Simulation summary

Task: estimate the AM05+U+SOC result for CaSc2FeO6 (R-3).
Answer: magnetic moment 0.40 Bohr magnetons per atom

Q: What does HSE06 give for CmPt2 (Fd-3m) (+1% uniaxial strain along [111])?
A: The N(E) within ~0.2 eV of E_F is 0.314 states/eV per atom, the DOS spin polarization near E_F is 28.08 % and the largest single-site spin moment (m_max) is 6.933 μ_B.

Q: What does r²SCAN give for In4NAs3 (P3m1) (+1% uniaxial strain along [0001])?
A: The N(E) within ~0.2 eV of E_F is 0.081 states/eV per atom, the total energy per atom referenced to zero strain is 0.827 meV atom⁻¹ and the uniaxial tensile stress (negative in compression) is 1.085 GPa.

Task: estimate the SevenNet-0 (machine-learned potential) result for monoclinic In5Ga3P8 (C2/m, monoclinic).
Answer: E_form -0.07 eV/atom

Q: What does PET-OMat-S (machine-learned potential) give for rhombohedral AuPd4 (R-3m, rhombohedral)?
A: The bulk modulus B_0 is 156 GPa.

Q: What does PBEsol give for orthorhombic VRu (Imma, orthorhombic)?
A: The E_form is -0.21 eV/atom.

Q: What does r²SCAN give for tetragonal Ti2Fe (I4/mmm, tetragonal) (under biaxial strain of +0.5% in the (110) plane)?
A: The strain component in the direction normal to (110) is -0.501 %.

Task: estimate the r²SCAN result for B4NPSb2 (R3m).
Answer: E_form 0.43 eV/atom

Q: What does LDA give for trigonal TaNb2CN2 (P3m1, trigonal)?
A: The computed E_g is 0.00 eV.

Q: What does HISS give for monoclinic LiMg3Hf4Co6 (Pm, monoclinic)?
A: The computed E_g is 0.00 eV.

Task: estimate the MS-B86bl result for tetragonal Sc2TiZnN (P4/mmm, tetragonal) (-4.5% [001] uniaxial strain).
Answer: N(E) within ~0.2 eV of E_F 0.634 states/eV per atom, total energy per atom referenced to zero strain 29.85 meV atom⁻¹ and uniaxial tensile stress (negative in compression) -12.91 GPa

Q: What does r²SCAN give for Ga3PAsSb (P3m1) (P3m1 order with 33% unlike pairs)?
A: The V/N is 23.9 Å3/atom.

Q: What does LDA give for orthorhombic NbMoAl6 (Cmmm, orthorhombic) (remark: doubtful: it includes the strain energy of another functional's geometry)?
A: The E_form is -0.36 eV/atom.

Task: estimate the HISS result for LuFeNO (P4/mmm) (spins up-up-down-down).
Answer: magnetic moment 0.00 Bohr magnetons per atom

Task: estimate the BLYP result for orthorhombic Na2FeBr4 (Cmmm, orthorhombic) (120° spiral spin structure).
Answer: magnetic moment 0.00 Bohr magnetons per atom

In experiments on Na2Fe2OSe2 (I4/mmm), the ordered moment is 3 μB (powder, for Fe, 57Fe Mössbauer hyperfine field extrapolated to 0 K).
Q: What does LDA give for Na2Fe2OSe2 (I4/mmm) (spins up-up-down-down)?
A: The largest single-site spin moment (m_max) is 2.261 μ_B.

Task: estimate the r²SCAN result for trigonal Nb4Ta3Mo2 (P-3m1, trigonal).
Answer: V/N 17.4 Å3/atom

Q: What does AM05 give for monoclinic CoPtRu6Si8 (Pm, monoclinic)?
A: The N(E) within ~0.4 eV of E_F is 0.564 states/eV per atom, the DOS spin polarization near E_F is -4.32 % and the largest single-site spin moment (m_max) is 0.407 μ_B.

Task: estimate the MS1 result for monoclinic Sc5GaN6 (C2/m, monoclinic) (under biaxial strain of +3% in the (001) plane).
Answer: hole effective mass (harmonic mean over directions) 0.426 m_0

Q: What does vdW-DF3-opt2 give for gray As (R-3m) (-1% uniaxial strain along [1-100])?
A: The minimum optical phonon frequency ω_min at the Γ point (imaginary modes negative) is 173.7 cm^-1.

Task: estimate the HSE06 result for tetragonal carbon dioxide (P4_2/mnm, tetragonal) (initial symmetry P42/mnm).
Answer: computed E_g 8.43 eV

Task: estimate the GLLB-SC result for monoclinic BaNa2GeSSe3 (Cm, monoclinic) (under biaxial strain of -1% in the (001) plane).
Answer: hole effective mass (harmonic mean over directions) 1.142 m_0

Task: estimate the HSE06 result for stannite Cu2CdSnTe4 (uniaxial [100] strain of +3%, laterally clamped).
Answer: computed E_g 0.55 eV

Q: What does HSE06 give for monoclinic CaWSe4 (P2/c, monoclinic)?
A: The computed E_g^dir is 0.932 eV.